DFT results

In the lab, Cu2ZnSnS4 (I-4) shows a formation enthalpy of -468 kJ/mol (at 298 K, by reaction calorimetry from simple sulphides). When orthorhombic CZTS (Cu2ZnSnS4) (Pmc2_1) is calculated with optB88-vdW (remark: doubtful: it includes the strain energy of another functional's geometry), the energy of formation is -0.54 eV/atom.
When tetragonal Gd3TiO (P-4m2) is calculated with DFT (PBEsol) (remark: doubtful), the energy of formation is -1.08 eV/atom.